Computed values

Compound  Symmetry  Case  observed  Method  Result
cubic Mg2Si  -  -  a = 6.351 Å (CaF2 type, 300 K), density = 1.99 g/cm³ (cubic, 298 K)  r2SCAN meta-GGA  unit cell dimension a 6.328 Å; mass per unit volume 2.010 g/cm^3; mean nearest-neighbour (NN) spacing 2.740 Å; shortest Si nearest-neighbour distance 2.740 Å; longest Si bond length in the first coordination shell 2.740 Å
GeSi3  P-4m2  -  -  r2SCAN meta-GGA  unit cell dimension a 3.884 Å; cell length c 5.485 Å; mass per unit volume 3.149 g/cm^3; mean nearest-neighbour (NN) spacing 2.369 Å; shortest Si nearest-neighbour distance 2.361 Å; longest Si bond length in the first coordination shell 2.393 Å
Ba3HfSn2O9  P-3m1, #164  -  -  r2SCAN meta-GGA  unit cell dimension a 5.862 Å; cell length c 7.181 Å; mass per unit volume 7.551 g/cm^3; mean nearest-neighbour (NN) spacing 2.239 Å
gamma-H2CdO2  -  -  -  GGA-PBEsol  ε(0) 8.8
Ti6C3N2  C2/m, #12  -  -  r²SCAN+SOC  cell volume per atom 10.8 Å^3/atom
TiGa  Pnma, #62  -  -  r2SCAN meta-GGA  formation energy per atom -0.48 eV/atom
Ca4Si2Se7S  Pm, #6  +0.8% (100) biaxial strain  -  GGA-PBEsol  ε(0) 13.5
BaCuInSn2  Imm2  -  -  GGA-PBEsol  min. optical phonon freq. at Γ (imag. as negative) 47.35 cm-1; EPC constant λ 0.333; conduction-electron mean free path at 300 K 10.30 nm
GaAl3P3N  Amm2, #38  -  -  r²SCAN+SOC  cell volume per atom 17.8 Å^3/atom
LaGaOSe2  Pca21, #29  -  -  HSE06 hybrid DFT  cell volume per atom 22.0 Å^3/atom
Cs2KMoCl6  Fm-3m, #225  -  -  r2SCAN meta-GGA  maximum atom-resolved spin moment 2.269 μ_B
Be4Te3Se  Amm2  +3% biaxial strain in the (010) plane  -  GGA-PBEsol  strain energy per atom 11.74 meV/atom; average of the two in-plane principal stresses (tension taken as positive) 2.815 GPa
BaSr2ZnSi2O8  P-3m1, #164  -2.25% (11-20) biaxial strain  -  GGA-PBEsol  strain energy per atom 9.939 meV/atom; average of the two in-plane principal stresses (tension taken as positive) -5.685 GPa
Sc3Zn2Cd  P4/mmm  -  -  SevenNet-0 (machine-learned potential)  min. optical phonon freq. at Γ (imag. as negative) 61.24 cm-1
sphalerite ZnTe  -  -1.5% (001) biaxial strain  unstrained ZnTe (F-43m): band gap = 2.26 eV (298 K)  DD-RSH-CAM  theoretical band-gap energy 2.64 eV
CuAl2-type Zr2Ni  -  -  volume = 18.32 Å³/atom (diffraction)  PET-OMat-S (machine-learned potential)  cell volume per atom 18.5 Å^3/atom